Calculated properties

- magnesium hafnate (R3c): DFT-r2SCAN mean atomic volume 11.4 Å3/atom
- MnPdSi (P-62m): DFT-r2SCAN theoretical E_gap 0.00 eV
- Cs2RhH5 (Cmcm): DFT-r2SCAN enthalpy of formation -0.25 eV per atom
- CaFe3Ti4O12 (Im-3): DFT-PBE density 4.65 g/cm³, formation energy with respect to competing phases 118 meV/atom, E_coh 6.14 eV per atom
- Rb2AgHgF6 (I4/mmm): DFT-r2SCAN max. atomic moment 0.53 μB, saturation magnetic polarisation J_s 0.06 T, magnetic energy difference ΔE = E_other − E_FM (lowest-energy other order) 1 meV per magnetic atom
- Rb2NaYCl6 (Fm-3m): r2SCAN+rVV10 density 2.81 g/cm³, formation energy with respect to competing phases 15 meV/atom, E_coh 3.98 eV per atom
- KIr2P2 (I4/mmm): DFT-r2SCAN net magnetic moment μ 0.00 Bohr magnetons per atom
- K2NaAg3(CN)6 (P-31m): DFT-HSE06 theoretical E_gap 3.68 eV
- CaCl2 (Fm-3m): r2SCAN+rVV10 density 2.49 g/cm³, formation energy with respect to competing phases 41 meV/atom, E_coh 4.38 eV per atom; vs experiment: CaCl2 (Pnnm): density = 2.1 g/cm³ (298 K), cohesive energy = 290 kcal/mol (total bonding energy per mole of formula units)
- CsCr2F6 (C2/m): r2SCAN+U net magnetic moment μ 0.78 Bohr magnetons per atom
- CaNi2Si5 (P4mm): DFT-r2SCAN theoretical E_gap 0.00 eV
- CoNbSe2 (P21/c): r2SCAN+rVV10 net magnetic moment μ 0.00 Bohr magnetons per atom
- EuRh3B2 (P6/mmm): DFT-PBE max. atomic moment 6.66 μB, saturation magnetic polarisation J_s 0.99 T, spin polarization ratio at the Fermi energy (absolute value) 46 %, magnetic energy difference ΔE = E_other − E_FM (lowest-energy other order) 5 meV per magnetic atom; vs experiment: EuRh3B2 (phase not stated): saturation moment per atom = 0.0933 μB (ground state)
- FeAuI4 (I-4): DFT-r2SCAN density 5.40 g/cm³, E_coh 2.42 eV per atom
- ScMn6Ge6 (P6/mmm): DFT-r2SCAN max. atomic moment 2.42 μB, saturation magnetic polarisation J_s 0.00 T, spin polarization ratio at the Fermi energy (absolute value) 0.0 %, magnetic energy difference ΔE = E_other − E_FM (lowest-energy other order) -14.9 meV per magnetic atom; vs experiment: ordered moment = 1.94 μB (for Mn, 300 K, neutron powder diffraction)
- cubic Laves phase ZrZn2: DFT-PBE shear modulus of elasticity 61.5 GPa, Young's modulus 154 GPa